With DFT-PBE, we obtain for AlGaO3 in R3 (+0.75% (0001) biaxial strain) a unit-cell edge length a of 5.033 angstrom, a unit-cell parameter c of 13.60 angstrom, a calculated density of 4.835 g/cm3, a mean NN distance of 1.907 angstrom, a shortest center-to-vertex distance in the O coordination polyhedron of 1.875 angstrom and a maximum distance from O to its first-shell neighbors of 2.220 angstrom.
Experimentally, Au (Fm-3m) has a = 4.07 Å (cubic) and a density of 19.31 g/cm³ (fcc). Calculations on gold (Au) in Fm-3m with DFT-PBE yield a unit-cell edge length a of 4.156 angstrom, a calculated density of 18.23 g/cm3 and a mean NN distance of 2.939 angstrom.
When unstrained Ta2O5 (phase not stated) is measured, the density is 8.2 g/cm³ (printed as specific gravity). With DFT (LDA), we obtain for ditantalum pentoxide (Ta2O5) in Cmmm (-1.6% (001) biaxial strain) a unit-cell edge length a of 3.760 angstrom, a b lattice parameter of 12.74 angstrom, a unit-cell parameter c of 3.856 angstrom, a calculated density of 7.944 g/cm3, a mean NN distance of 1.906 angstrom and a shortest center-to-vertex distance in the O coordination polyhedron of 1.866 angstrom.
Calculations on NiSnPF in P4/mmm with DFT-PBE yield a unit-cell edge length a of 3.935 angstrom, a unit-cell parameter c of 4.489 angstrom, a calculated density of 5.432 g/cm3, a mean NN distance of 2.244 angstrom, a shortest center-to-vertex distance in the Sn coordination polyhedron of 2.244 angstrom and a maximum distance from Sn to its first-shell neighbors of 2.244 angstrom.
With DFT-PBE, we obtain for Cu2SrBaO4 in Amm2 a unit-cell edge length a of 4.056 angstrom, a b lattice parameter of 3.857 angstrom, a unit-cell parameter c of 16.45 angstrom, a calculated density of 5.370 g/cm3 and a mean NN distance of 2.073 angstrom.
With DFT-PBE, we obtain for HfZrN2 in P-6m2 (+1.2% uniaxial strain along [0001]) a unit-cell edge length a of 3.165 angstrom, a unit-cell parameter c of 5.536 angstrom, a calculated density of 10.30 g/cm3, a mean NN distance of 2.285 angstrom, a shortest center-to-vertex distance in the N coordination polyhedron of 2.278 angstrom and a maximum distance from N to its first-shell neighbors of 2.306 angstrom.
With DFT-PBE, we obtain for Al7Fe5Lu in Imm2 a unit-cell edge length a of 5.002 angstrom, a b lattice parameter of 8.614 angstrom and a unit-cell parameter c of 8.601 angstrom.
With DFT-PBEsol, we obtain for GaCu2BSi2 in P-6m2 a unit-cell edge length a of 3.813 angstrom, a unit-cell parameter c of 6.457 angstrom, a calculated density of 5.388 g/cm3 and a mean NN distance of 2.320 angstrom.
Calculations on Ti5S8 in C2/m (+2.4% (001) biaxial strain) with DFT-r2SCAN yield a unit-cell edge length a of 11.81 angstrom, a b lattice parameter of 7.047 angstrom, a unit-cell parameter c of 8.264 angstrom, a calculated density of 3.367 g/cm3, a mean NN distance of 2.426 angstrom and a shortest center-to-vertex distance in the S coordination polyhedron of 2.388 angstrom.
Calculations on a sheet of TaS2 with DFT-PBEsol yield a unit-cell edge length a of 3.298 angstrom, a mean NN distance of 2.462 angstrom, a vertical distance between the top and bottom atoms of 3.120 angstrom, a shortest center-to-vertex distance in the S coordination polyhedron of 2.462 angstrom and a maximum distance from S to its first-shell neighbors of 2.462 angstrom.
Experiment gives unstrained NbMnSi (P-62m) a = 6.416, c = 3.553 Å (diffraction). Calculations on NbMnSi in P-62m (-1.5% biaxial strain in the (0001) plane) with DFT-PBEsol yield a unit-cell edge length a of 6.270 angstrom, a unit-cell parameter c of 3.510 angstrom, a calculated density of 7.334 g/cm3, a mean NN distance of 2.431 angstrom, a shortest center-to-vertex distance in the Nb coordination polyhedron of 2.577 angstrom and a maximum distance from Nb to its first-shell neighbors of 2.864 angstrom.
With DFT-PBEsol, we obtain for NbTaO4 in Cmmm (at 3 GPa) a unit-cell edge length a of 6.947 angstrom, a b lattice parameter of 6.956 angstrom, a unit-cell parameter c of 2.867 angstrom, a calculated density of 8.098 g/cm3, a mean NN distance of 2.003 angstrom and a shortest center-to-vertex distance in the O coordination polyhedron of 1.990 angstrom.